{"compound": "Al3AsSb2", "space_group": "P3m1", "method": "GGA-PBE", "hole conductivity effective mass (directional harmonic mean) [m₀]": 0.185}
{"compound": "PbSnNb2O6", "space_group": "P4/mmm", "method": "GGA-PBEsol", "calculated bandgap energy [eV]": 0.00}
{"compound": "Co₉S₈", "space_group": "#225", "system": "+2.25% equibiaxial strain in (001), other strain components zero", "method": "GGA-PBEsol", "density of states N(E) averaged over approximately EF ± 0.4 eV [states/eV per atom]": 0.505}
{"compound": "C₅PbSi₄", "space_group": "#160", "system": "[0001] axis strained uniaxially by -1%", "method": "GFN1-xTB (tight binding)", "calculated min. direct gap [eV]": 2.355}
{"compound": "H₃InMn", "space_group": "#160", "method": "GGA-PBEsol", "lowest optical-branch frequency at the BZ center (negative for an imaginary mode) [cm-1]": 92.26}
{"compound": "O₈Ta₂TiY", "space_group": "#5", "method": "MACE-MPA-0 (machine-learned potential)", "atomic volume [Å³/atom]": 12.0}
{"compound": "rock-salt SnTe", "space_group": "Fm-3m", "lab value": "shear modulus 19.7 GPa (ultrasonic pulse echo), Young's modulus 51.2 GPa (ultrasonic pulse echo), C11 109.3 GPa (cubic, 293 K), C12 2.1 GPa (298 K), C44 11.72 GPa (298 K), Poisson's ratio 0.267 (isotropic average of measured elastic constants)", "method": "r²SCAN", "Voigt–Reuss–Hill shear modulus [GPa]": 29.95, "E_Hill [GPa]": 73.16, "c11 [GPa]": 125.5, "c12 [GPa]": 2.88, "c44 [GPa]": 17.71, "VRH Poisson's ratio": 0.221}
{"compound": "Li2FeTe2", "space_group": "P-4m2", "system": "no spin", "method": "GGA-PBEsol", "remark": "doubtful: it includes the strain energy of another functional's geometry", "E − EFM (reference started ferromagnetic) [meV per Fe atom]": 847.8}
{"compound": "CoGe₄Ni", "space_group": "#166", "system": "fixed RuNiGe₄ cell", "method": "r²SCAN", "density of states N(E) averaged over approximately EF ± 0.2 eV [states/eV per atom]": 0.353}
{"compound": "Zr2Ag", "space_group": "I4/mmm", "system": "at 1.5 GPa", "method": "LAK", "density of states N(E) averaged over approximately EF ± 0.2 eV [states/eV per atom]": 0.528, "mean magnitude of the group velocity on the Fermi surface [10⁵ m/s]": 4.530}
{"compound": "ScAlO3", "space_group": "R3m", "lab value": "ScAlO3 (Pnma): volume 9.30 Å³/atom (293 K, diffraction)", "method": "SCAN", "atomic volume [Å³/atom]": 10.3}
{"compound": "Hf₃O₈Ti", "space_group": "#65", "method": "GGA-PBEsol", "lowest optical-branch frequency at the BZ center (negative for an imaginary mode) [cm-1]": -264.4}